Simulation summary

r2SCAN+D3(BJ)-ATM gives the point defect Zr_Cd in chalcopyrite cadmium silicon diarsenide (sublattice concentration 1/8) a total spin magnetic moment of the cell of 2 μB and a maximum site-projected spin moment of 0.888 μB.
hybrid DFT (HSE06) gives MnFeCo4Ni4 (Pmm2) (remark: doubtful: it relaxed to a cell whose proportions differ from the given one's by over 8%) a mean atomic volume of 12.0 Å³ per atom.
DFT (r2SCAN) gives the (100) surface plane of calcium dioxide (CaO2) (Pna21) (slab thickness = 7.0 Å) an ionization potential of 4.61 eV.
DFT (r2SCAN) predicts that a (100)-oriented MgY2Ga2 surface (P4/mbm) (slab thickness = 11.0 Å) has a DOS near EF (about ±0.2 eV) of 0.731 states/eV per atom.
r2SCAN+rVV10 predicts that the point defect Zn_Ag in ordered Ba0.5Ca0.5AgAs (P-3m1) (sublattice concentration 1/8) (remark: doubtful: it includes the strain energy of another functional's geometry) has a substitutional energy of 0.46 eV.
DFT-PBEsol predicts that a neutral Al vacancy in La5Ga4Al (P4/mmm) (40-atom cell, from the pure elements) has an E_form of 1.13 eV.
Measurements on undoped LaVO4 (monoclinic monazite, P21/c) find a band gap of 3.5 eV (powder). mBEEF predicts that the point defect Sr_V in tetragonal lanthanum orthovanadate (sublattice concentration 1/6) has a computed width of the largest electronic gap close to EF of 1.297 eV and a computed electronic gap between occupied and empty levels of 0.721 eV.
Measurements on Mg2SiO4 (Pnma) find an optical gap of 8.4 eV (optical absorption and reflectivity). hybrid DFT (HSE06) predicts that dimagnesium silicate (Mg2SiO4) (P-3m1) has a computed width of the largest electronic gap close to EF of 6.674 eV and a computed electronic gap between occupied and empty levels of 6.674 eV.